With r2SCAN meta-GGA, we obtain for VAlB (space group Cmcm, orthorhombic) a G-modulus of 147 GPa and a tensile modulus of 347 GPa.
Calculations on β-BiFeO3 (space group Pnma) with r2SCAN+U+rVV10 yield a G-modulus of 77 GPa and a tensile modulus of 204 GPa.
With r2SCAN meta-GGA, we obtain for MgCr2Se4 (space group Fd-3m) a G-modulus of 29 GPa and a tensile modulus of 77 GPa.
Calculations on YHf2N3 (space group P-3m1, trigonal) with r2SCAN meta-GGA yield a G-modulus of 170 GPa and a tensile modulus of 412 GPa.
With r2SCAN meta-GGA, we obtain for filled beta-manganese Mo3Co2N a G-modulus of 97 GPa and a tensile modulus of 262 GPa.
Calculations on GaCrO3 (space group C2/c) with r2SCAN meta-GGA yield a G-modulus of 80 GPa and a tensile modulus of 211 GPa.
With r2SCAN+U, we obtain for ScCr8Ti7F48 (space group P-1, triclinic) a G-modulus of 30 GPa and a tensile modulus of 67 GPa.
Calculations on Zr15OsO32 (space group P1) with r2SCAN meta-GGA yield a G-modulus of 90 GPa and a tensile modulus of 236 GPa.
Calculations on Fe3Ga2Ge4 (space group Cmcm) with r2SCAN meta-GGA yield a G-modulus of 65 GPa and a tensile modulus of 163 GPa.
With r2SCAN meta-GGA, we obtain for Pd2AgGa (space group P4/mmm, tetragonal) a G-modulus of 46 GPa and a tensile modulus of 125 GPa.
With r2SCAN meta-GGA, we obtain for Mo2RuB2 (space group P4/mbm) a G-modulus of 153 GPa and a tensile modulus of 394 GPa.
Calculations on Sn8Ge15VO48 (space group P1, triclinic) with r2SCAN meta-GGA yield a G-modulus of 49 GPa and a tensile modulus of 122 GPa.
With r2SCAN meta-GGA, we obtain for C5N6 (space group P3221, trigonal) a G-modulus of 3 GPa and a tensile modulus of 7 GPa.
With r2SCAN meta-GGA, we obtain for TiMoS3 (space group P21/m, monoclinic) a G-modulus of 63 GPa and a tensile modulus of 156 GPa.
Calculations on TaW5 (space group Cmmm, orthorhombic) with r2SCAN meta-GGA yield a G-modulus of 142 GPa and a tensile modulus of 367 GPa.
With r2SCAN meta-GGA, we obtain for TiAg20Au15 (space group Pmm2, orthorhombic) a G-modulus of 30 GPa and a tensile modulus of 83 GPa.
With DFT (PBEsol), we obtain for La3Co (space group Pnma, orthorhombic) a G-modulus of 14 GPa and a tensile modulus of 39 GPa.
With r2SCAN meta-GGA, we obtain for T2-Mo5SiB2 a G-modulus of 156 GPa and a tensile modulus of 395 GPa. Experiment gives it a shear modulus of 151 GPa (single crystal, isotropic average of single-crystal elastic constants) and a Young's modulus of 390.3 GPa (nanoindentation).
With DFT (PBEsol), we obtain for MgNi3Rh3P4 (space group P-6m2, hexagonal) a G-modulus of 68 GPa and a tensile modulus of 185 GPa.
Calculations on Sr2LaGa11O20 (space group Cm, monoclinic) with r2SCAN+rVV10 yield a G-modulus of 54 GPa and a tensile modulus of 141 GPa.
Calculations on Rh5Ge3 (space group Pbam, orthorhombic) with r2SCAN meta-GGA yield a G-modulus of 61 GPa and a tensile modulus of 165 GPa.
Calculations on Zr3PbC (space group Pnma, orthorhombic) with r2SCAN meta-GGA yield a G-modulus of 36 GPa and a tensile modulus of 98 GPa.
Calculations on Zr3Ta2C5 (space group R-3m, rhombohedral) with DFT (PBEsol) yield a G-modulus of 203 GPa and a tensile modulus of 490 GPa.
With r2SCAN meta-GGA, we obtain for Co2N (space group P4/mmm) a G-modulus of 110 GPa and a tensile modulus of 280 GPa.